Calculated properties

Crystal, Symmetry, System, measured, Theory, Remark, Calculated band gap Eg [eV]
orthorhombic Sc2MnRu3Si4, C222, -, -, PBEsol, doubtful: it relaxed to a cell whose proportions differ from the given one's by over 8%, 0.00
Ca2OsO6, P-3, on the lattice of Sr2OsO6, -, HSE06, -, 1.98
tetragonal Rb2Sc2F4Br3Cl, I4mm, (001)-plane biaxial strain: -4.5%, -, HSE06, -, 5.07
orthorhombic Bi2Te2Se, Immm, -, "Bi2Te2Se (R-3m): band gap = 0.29 eV (maximum of Bi2Te3-Bi2Se3 alloy series, near this composition)", vdW-DF-cx, -, 0.00
AlNbO4, Cmmm, on the lattice of TiNbO4, -, LDA, -, 1.34
orthorhombic ZrTiNi6, Cmmm, -, -, HISS, -, 0.00
rhombohedral CdAlBiTe, R3m, -, -, PBEsol+D3(BJ), -, 0.00
Ir4P4Te3S, R3, "+3% biaxial strain in the (0001) plane, other dimensions held", -, HISS, -, 2.11
hexagonal Ta4SnC2P, P-6m2, -, -, HSEsol, -, 0.00
ZrNiCuAl, F-43m, +0.75% biaxial strain in the (001) plane, -, r²SCAN, -, 0.00
cubic Ca3Al, Pm-3m, -, -, vdW-DF3-opt1, -, 0.00
tetragonal Fe5Ni, P4/mmm, -3% strain applied along the [001] axis, -, rev-vdW-DF2, not the ground state, 0.00
rhombohedral Sn2Cd3SSe4, R3m, same cell size and shape as Sn2Ge3SSe4, -, r²SCAN, doubtful: it relaxed to a cell whose proportions differ from the given one's by over 8%, 0.11
Ti2NbSn, Ama2, -, -, OFR2, -, 0.00
orthorhombic Al2Se3 (aluminium selenide), Imm2, -, Al2Se3 (α): band gap = 3.1 eV, WC, -, 1.37
In2Ga2PAs3, R3m, at 2 GPa, -, HSEsol, -, 0.63
hexagonal lithium peroxide, P6_3/mmc, (10-10)-plane biaxial strain: +1.6%, "unstrained LiO (P63/mmc): optical gap = 3.0 eV (powder, 295 K, UV/Vis diffuse reflectance)", HSE06, -, 4.11
tetragonal CGe2Si5, I-42m, -, -, HISS, -, 1.04
tetragonal TiRuCuSn, I-4m2, -, -, HSE06, -, 0.00
triclinic Ba2Ga2TaNbO10, P-1, (001)-plane biaxial strain: +1.2%, -, DD-r2SCANH+SOC, -, 5.64
HfCu2, I4/mmm, -, -, HISS+SOC, -, 0.00
rhombohedral Y2PdZnO6, R-3, -, -, HSE06, -, 3.37
orthorhombic Al5As2Sb3, Imm2, -, -, r2SCAN0, -, 2.39
monoclinic CaZnSn, C2/m, -, -, r²SCAN, -, 0.00
tetragonal AgAlSiO4, I-4, -, -, PBEsol, -, 2.00
monoclinic Mg3CuS3Se, Cm, -, -, HSE06, -, 0.00
Mg3STe2, Imm2, -, -, HISS+SOC, -, 3.16
rhombohedral Ga3B4P7, R3m, same cell size and shape as Ga3B4As7, -, r²SCAN, -, 1.03
trigonal Sc2CH2, P-3m1, -, -, HISS, -, 0.00
triclinic LuMoO4Cl, P-1, "+2% biaxial strain in (001), no Poisson relaxation", -, r2SCAN+SOC, -, 3.07
orthorhombic Ba4SeTe3, Cmmm, -, -, HISS, -, 2.50
monoclinic ZnInAl3, Cm, -, -, HSE06, -, 0.00